DFT results

When Mg2 S4 Sn1 (space group Pnma) (ε_[010] = -1.2%, uniaxial) is calculated with PBE, the volume per atom is 22 A^3/atom.
When Sr2ScTaO6 (space group P4/mmm) is calculated with PBE, the volume per atom is 14 A^3/atom.
When VTiSi2 (space group Cmmm) is calculated with PBE, the volume per atom is 14 A^3/atom.
We ran PBEsol on V2MoSe6 (space group P42/mnm) and found that its volume per atom is 20 A^3/atom.
When trigonal Se (space group P3221) is calculated with r2SCAN+rVV10 (remark: doubtful: it relaxed to a cell whose proportions differ from the given one's by over 8%), the volume per atom is 27 A^3/atom. In experiments on it, the volume is 27.10 Å³/atom (diffraction).
We ran PBEsol on Na3BS3 (sodium orthothioborate) (space group C2/c) and found that its volume per atom is 20 A^3/atom. Experimentally, Na3BS3 (C2/c) has a volume of 20.90 Å³/atom (diffraction).
We ran PBEsol on WMo2Al (space group Ama2) (+2.4% uniaxial strain along [001]) and found that its volume per atom is 15 A^3/atom.
When C2 Pb3 Si1 (space group P3m1) (at p = 3 GPa) is calculated with PBE, the volume per atom is 20 A^3/atom.
We ran PET-MAD-S 1.6+D3(BJ) (machine-learned potential) on Bi5 Sb1 Te6 (space group P3m1) and found that its volume per atom is 34 A^3/atom.
When cubic Na3SbSe4 (space group I-43m) (-1% biaxial strain in the (001) plane) is calculated with PBEsol, the volume per atom is 25 A^3/atom. As measured, unstrained Na3SbSe4 (I-43m) has a volume of 26.38 Å³/atom (diffraction).
We ran SevenNet-0 (machine-learned potential) on H1 I1 Mn1 (space group P63/mmc) and found that its volume per atom is 26 A^3/atom.
We ran PBEsol on Sc6GaN7 (space group Immm) (-0.5% biaxial strain in the (001) plane) and found that its volume per atom is 11 A^3/atom.
We ran PBEsol on Au3Ag3In2 (space group P-6m2) and found that its volume per atom is 18 A^3/atom.
When Rb2GeF6 (space group P-3m1) is calculated with PBE, the volume per atom is 17 A^3/atom. In the lab, it shows a volume of 15.61 Å³/atom (diffraction).
When K1 O6 Pb2 Sc1 (space group Amm2) (at p = 4 GPa) is calculated with PW91, the volume per atom is 16 A^3/atom.
We ran PBE on Au (space group Fm-3m) and found that its volume per atom is 18 A^3/atom. When Au (Fm-3m) is measured, the volume is 16.88 Å³/atom (293 K, diffraction).